Computed values

Crystal & Symmetry & System & Theory & Remark & Calculated VBM–CBM gap [eV] & expt. \\
\hline
(100)-oriented Ta$_5$Nb surface & #10 & t$_{film}$ = 8.5 Å & PBEsol & - & 0.0 & - \\
Au$_4$N$_3$Br$_3$ & #5 & - & PBE & doubtful: the gap is so narrow that the bands may be crossed or inverted & 0.0 & - \\
3R-MoSSe & #160 & 2D sheet, number of layers: 4 & HSE06 & doubtful: the step to a band edge, which was taken from another method's bands, may not hold here & 0.3 & MoSSe (P3m1): band gap = 1.96 eV (film, 1 layer, 13 K, scanning tunnelling spectroscopy) \\
CuSn$_4$ & - & (110) thin film, ~8 Å thick, outermost Sn replaced by Al & PBEsol & - & 0.0 & - \\
HfCoNiSi2 & P4/nmm & (100) surface, 7.4 Å film & r2SCAN+rVV10 & - & 0.0 & - \\
L10 PdNi & #123 & - & PBEsol & - & 0.0 & - \\
Th$_2$AsPTe$_2$ & #115 & - & r2SCAN & - & 0.0 & - \\
Pt$_4$Tl$_2$Bi$_3$I$_3$ & #8 & 2D sheet, number of layers: 2 & PBE+D3(BJ) & - & 0.6 & - \\
ordered W$_{0.5}$Mo$_{0.5}$S$_2$ & - & 2D sheet & PBE & - & 1.7 & - \\
Ti$_2$CoNiSi$_2$ & #31 & - & PW91 & - & 0.0 & - \\
(110)-oriented cubic cadmium(II) sulfide surface & #216 & t$_{film}$ = 12.6 Å & HSE06@PBE & - & 2.3 & bulk CdS (sphalerite, F-43m): band gap = 2.42 eV (298 K) \\
Sn2Sb2SeTe4 & Cm & - & mBJ & doubtful: the gap is so narrow that the bands may be crossed or inverted & 0.1 & - \\
Au & - & (110) film, about 13 Å thick, with Ag for the outermost Au & LDA & - & 0.0 & - \\
ordered Hf$_{0.5}$Zr$_{0.5}$Se$_2$ & - & 2D sheet & PBEsol & - & 0.3 & - \\
(11$\bar{2}$0)-oriented alpha-zirconium surface & #194 & t$_{film}$ = 4.8 Å & PBEsol & - & 0.0 & bulk Zr (P63/mmc): band gap = 0 eV (a metal, no gap) \\
(010)-oriented ordered Sb$_2$Se$_{1.5}$Te$_{1.5}$ surface & #12 & t$_{film}$ = 8.3 Å & HSEsol & - & 1.1 & bulk Sb2Se1.5Te1.5 (alloy): optical gap = 0.09 eV (optical properties) \\
gallium(II) sulfide (GaS) & #166 & - & rVV10 & - & 1.0 & GaS (3-layer polytype, R-3m): band gap = 2.55 eV (film, room-temperature photoluminescence) \\
wurtzite ZnO & P63mc & - & HSE06@PBE & - & 2.5 & band gap = 3.4 eV (wurtzite, 300 K) \\
Co$_3$RuSi$_8$ & #221 & - & LDA & - & 0.0 & - \\
(0001)-oriented ilmenite-type magnesium metastannate surface & #148 & t$_{film}$ = 18.8 Å & SCAN & - & 3.5 & MgSnO3 (phase not stated): optical gap = 3.38 eV (film, direct allowed, spray-deposited from 1:1 Mg:Sn solution, annealed at 500 C, Tauc plot) \\
(010)-oriented PdNiSi surface & #38 & t$_{film}$ = 22.5 Å & r2SCAN & - & 0.0 & - \\
(010)-oriented MgSiSb$_2$ surface & #33 & t$_{film}$ = 4.5 Å & HSE06@PBE & - & 1.4 & - \\
HgLiTe & Pnma & - & r2SCAN & - & 0.0 & - \\
diphosphorus triselenide (P$_2$Se$_3$) & #14 & 2D sheet, 1 monolayer & HSE06 & - & 2.7 & - \\